First-principles data

formula	space group	system	theory	remark	result	experiment
In4AlP5	R3m	-1% uniaxial strain along [0001]	PET-OMat-S+D3(BJ) (machine-learned potential)	-	ΔE vs. the undeformed cell 0.898 meV/atom; uniaxial stress (tension positive) -1.155 GPa	-
Sn2Ge3Si3	Cm	-	PBEsol	-	V/N 24.3 Å³/atom	-
TiSnPb2O6	Amm2	-	PBE+U	doubtful	directionally averaged hole effective mass (harmonic mean) 0.698 m₀	-
W2CoPt	Pmm2	-	r2SCAN	-	N(E) within ~0.2 eV of E_F 0.534 states/eV per atom; average v_F 4.831 10⁵ m/s	-
AlYO3	R-3c	ε_[0001] = -1.2%, uniaxial	PBEsol	without LO-TO splitting	highest Γ-point phonon frequency 770 cm⁻¹	-
Ta2YLaO8	C2	+0.75% (001) biaxial strain	PBEsol	-	theoretical bandgap 4.03 eV	-
Ni3Pt2Co3	P4mm	-	PBEsol	-	density ρ 13.20 g/cm³; average nearest-neighbor distance 2.534 Å; a 3.600 Å; lattice parameter c 7.213 Å; mean bond length between the Co site and its 12 nearest neighbours 2.541 Å	-
GaInNSb	R3m	-	PET-OMat-S (machine-learned potential)	without LO-TO splitting	highest Γ-point phonon frequency 505 cm⁻¹	-
Ta2LiNaO6	R32	-	PBE	-	theoretical bandgap 3.06 eV	-
Sn3Si4C5Ge2	Cm	-1.6% (001) biaxial strain	PBEsol	-	N(E) within ~0.4 eV of E_F 0.171 states/eV per atom; ΔE vs. the undeformed cell 5.849 meV/atom; average in-plane normal stress (+ tensile, − compressive) -3.859 GPa	-
Sn3SrBa2O9	P4/mmm	-3% (001) biaxial strain	PBEsol	-	theoretical smallest direct gap 2.114 eV	-
GeSc2Se2Te2	Imm2	at 2 GPa	PBEsol	doubtful: the gap is so narrow that the bands may be crossed or inverted	theoretical bandgap 0.11 eV	-
CdNaSb	Pnma	-1.2% (100) biaxial strain	PBEsol	doubtful: the gap is so narrow that the bands may be crossed or inverted	theoretical smallest direct gap 0.088 eV	-
VHfSr3O7	I4mm	-	PBEsol	-	V/N 13.4 Å³/atom	-
ReMo3S8	Pmm2	+1.6% (010) biaxial strain	r2SCAN+D3(BJ)	-	N(E) within ~0.4 eV of E_F 0.308 states/eV per atom; ΔE vs. the undeformed cell 5.602 meV/atom; average in-plane normal stress (+ tensile, − compressive) 3.112 GPa	-
PdLi3	I4/mmm	-	PW91	-	heat of formation -0.32 eV per atom	-
Rb5Cs3O4	Cm	Cm ordering, 42% unlike pairs	RPBE	-	energy per atom referenced to the Cm-ordered phase with 58% unlike pairs 0.485 meV/atom	-
HgZnSeTe	R3m	-	Stillinger-Weber (force field)	-	G_VRH 19.12 GPa; Young's modulus E in the Hill approximation 51.45 GPa; elastic stiffness constant C11 77.19 GPa; elastic stiffness constant C12 41.52 GPa; elastic stiffness constant C13 42.48 GPa; elastic stiffness constant C33 94.37 GPa	-
TiPS3	C2/m	-	rev-vdW-DF2	-	density ρ 3.067 g/cm³; average nearest-neighbor distance 2.157 Å; a 5.906 Å; b-axis lattice constant 10.22 Å; lattice parameter c 6.579 Å; angle β between the conventional lattice vectors a and c 107.4 °	-
hexagonal FeGe	-	-	optB88-vdW	-	V/N 14.6 Å³/atom	FeGe (P213): volume = 12.89 Å³/atom (diffraction)
SnHfS4	-	sheet	HSE06	-	theoretical smallest direct gap 1.946 eV	-
alpha-PbF2	-	biaxially strained by +3.6% in the (001) plane, cell otherwise fixed	PBE0@PBE	-	theoretical bandgap 6.41 eV	unstrained PbF2 (phase not stated): band gap = 5.8 eV (300 K)
Fe4LaLu	F-43m	-	PBEsol	-	N(E) within ~0.2 eV of E_F 1.036 states/eV per atom; spin polarization near the Fermi level -39.30 %; max. atomic spin moment m_s 2.044 μB	-
2H-WSe2	P63/mmc	+1.6% uniaxial strain along [1-100]	GW (G0W0 from PBE)	-	theoretical bandgap 1.20 eV	unstrained WSe2 (layer-type, P63/mmc): band gap = 1.2 eV
InSe	-	sheet, +0.8% uniaxial strain in its plane, at right angles to a shortest lattice vector	HSE06@PBE	-	theoretical bandgap 1.94 eV	-
Ta2LuLaO8	C2	biaxially strained by +2% in the (001) plane, cell otherwise fixed	PET-OMat-S+D3(BJ) (machine-learned potential)	-	ΔE vs. the undeformed cell 9.633 meV/atom; average in-plane normal stress (+ tensile, − compressive) 5.624 GPa	-
In3GaSe4	P3m1	-	PBE+D3(BJ)	-	V/N 28.2 Å³/atom	-
Nb2Pb2O7	Fd-3m	-	LDA	-	conduction-band effective mass 0.92 m₀	-
21R-SiC	R3m	+1.5% uniaxial strain along [0001]	PBE	-	V/N 10.6 Å³/atom	unstrained SiC (P3m1): volume = 10.34 Å³/atom (diffraction)
HgCdSe2	P3m1	-	PET-OMat-S+D3(BJ) (machine-learned potential)	-	elastic stiffness constant C44 11.46 GPa; polycrystalline Poisson's ratio ν (Hill average) 0.377; polycrystalline longitudinal sound velocity 3.157 km s⁻¹; shear sound speed (polycrystalline) 1.405 km s⁻¹; elastic Debye temperature θ_D 153.3 K	-
Ni	I4/mmm	P = 2 GPa	MACE-MPA-0 (machine-learned potential)	-	V/N 10.8 Å³/atom	Ni (Fm-3m) at ambient pressure: volume = 10.94 Å³/atom (293 K, diffraction)
AlGa5In2N8	P3m1	biaxially strained by +1.6% in the (0001) plane, cell otherwise fixed	PBE	-	conduction-band effective mass 0.11 m₀	-